DFT results

MgRbCl₃ (P6₃/mmc), neutral missing rubidium atom (site 2 of 2), cell size N_atoms = 40 by DD-r²SCANH -> calculated largest energy gap near the Fermi level 6.902 eV, cell spin magnetic moment 1 Bohr magnetons, maximum spin magnetic moment on a single atom 0.274 Bohr magnetons
CaH₁₂O₆Cl₂ (P321) by LC-ωPBE -> calculated largest energy gap near the Fermi level 12.19 eV, calculated gap between the highest occupied and lowest unoccupied levels 12.19 eV
ZnHgMgS₃ (P3m1), neutral native magnesium interstitial, cell size N_atoms = 48 by r²SCAN -> calculated largest energy gap near the Fermi level 0.370 eV, calculated gap between the highest occupied and lowest unoccupied levels 0.370 eV
ilmenite-type SnZnO₃, substitutional magnesium impurity at the tin site, sublattice concentration 1/8 by BEEF-vdW -> calculated largest energy gap near the Fermi level 1.755 eV, calculated gap between the highest occupied and lowest unoccupied levels 0.000 eV [observed: undoped SnZnO3 (R-3): band gap 3.7 eV (powder, optical absorption)]